First-principles data

According to HSE06+D3, C$_{10}$F$_8$ (P2$_1$/c) has a volume of 12.4 A^3/atom. When it is measured, the volume is 11.76 Å³/atom (100 K, diffraction).
At the r²SCAN level, Ni$_4$Fe$_3$ (R3) shows a volume of 11.2 A^3/atom.
At the Stillinger-Weber (force field) level, ZnCd$_3$STe$_3$ (R3m) shows a volume of 30.1 A^3/atom.
At the r²SCAN level, OsBeSi (I4mm) shows a volume of 11.3 A^3/atom.
At the GGA-PBEsol level, Mg3Hg4Se2Te5 (R3m) (at 6 GPa) shows a volume of 28.5 A^3/atom.
According to HSE06+D3(BJ), C10H8ClN3 (P-1) has a volume of 10.3 A^3/atom. Measurements on it find a volume of 10.36 Å³/atom (100 K, diffraction).
According to MS-B86bl, Te (P3$_1$21) has a volume of 33.8 A^3/atom. In the lab, it shows a volume of 33.77 Å³/atom (diffraction).
At the r²SCAN level, Al$_2$PtIrMg$_4$ (P$\bar{6}$m2) (-1% biaxial strain in the (0001) plane) shows a volume of 17.3 A^3/atom.
According to r²SCAN, ZnCa$_4$O$_5$ (I4) (+1.5% biaxial strain in the (001) plane) has a volume of 13.4 A^3/atom.
At the r²SCAN level, Ni3Sb2 (Ibam) (-1% biaxial strain in the (001) plane) shows a volume of 15.5 A^3/atom.
According to BEEF-vdW, NiV$_3$N (Pm$\bar{3}$m) has a volume of 11.7 A^3/atom.
At the r²SCAN level, AlSb (Pa-3) shows a volume of 27.1 A^3/atom. As measured, AlSb (F-43m) has a volume of 28.86 Å³/atom (diffraction).
At the BLYP+D3(BJ) level, CdSiO$_3$ (R$\bar{3}$c) shows a volume of 9.5 A^3/atom. In experiments on CdSiO3 (P21/c), the volume is 12.62 Å³/atom (293 K, diffraction).
According to SevenNet-0 (machine-learned potential), Cu$_6$Pt$_5$Ni$_3$Co$_2$ (P1) (P1 order with 47% unlike pairs) has a volume of 12.9 A^3/atom.
At the r²SCAN level, PdNb$_5$ (Cmmm) shows a volume of 17.4 A^3/atom.
According to r2SCAN+D3(BJ), C$_6$N$_4$ (P2$_1$/c) has a volume of 15.1 A^3/atom.
According to PET-OMat-S (machine-learned potential), CrCo$_2$CuO$_4$ (C2/m) (+1.6% biaxial strain in the (001) plane) has a volume of 10.7 A^3/atom.
According to EAM (force field), L10 FePd (P4/mmm) has a volume of 13.4 A^3/atom.
According to r²SCAN, Hg2ZnTe3 (I4/mmm) has a volume of 26.8 A^3/atom.
According to r2SCAN+D3(BJ), SnHf$_2$SSe$_5$ (P3m1) has a volume of 25.0 A^3/atom.
According to optB88-vdW, Ti2Mo2CN (Imm2) (-4.5% biaxial strain in the (100) plane) has a volume of 12.1 A^3/atom.
At the r²SCAN level, RuYbO$_3$ (Pnma) shows a volume of 11.3 A^3/atom.
At the r2SCAN+D3(BJ) level, Ag$_2$LiPS$_4$ (I$\bar{4}$2m) shows a volume of 20.7 A^3/atom.
According to AM05, c-Si has a volume of 20.1 A^3/atom. As measured, it has a volume of 20.02 Å³/atom (298 K, diffraction).
At the GGA-PBEsol level, HfWO5 (C2/m) (Cm order with 71% unlike pairs) shows a volume of 14.0 A^3/atom.
At the rSCAN level, A15 V3Ge (Pm-3n) (+1.5% uniaxial strain along [110]) shows a volume of 13.3 A^3/atom. In the lab, unstrained V3Ge (Pm-3n) shows a volume of 13.69 Å³/atom (diffraction).
According to PET-OMat-S (machine-learned potential), Rh$_5$Ta$_3$ (Cmmm) has a volume of 15.5 A^3/atom.
At the r²SCAN level, Hf3P4 (C2/m) shows a volume of 20.3 A^3/atom.
According to BEEF-vdW, alpha-PbO2 (Pbcn) (-1.6% uniaxial strain along [100]) has a volume of 14.6 A^3/atom. As measured, unstrained PbO2 (Pbcn) has a volume of 13.49 Å³/atom (diffraction).
At the GGA-PBEsol level, RbCsAs$_2$O$_5$ (P1) shows a volume of 19.1 A^3/atom.
At the GGA-PBEsol level, Mg6S3Se2Te (R3m) shows a volume of 25.3 A^3/atom.
According to PET-OMAD-S (machine-learned potential), Ag5Au2 (C2/m) (-2% biaxial strain in the (100) plane) has a volume of 16.4 A^3/atom.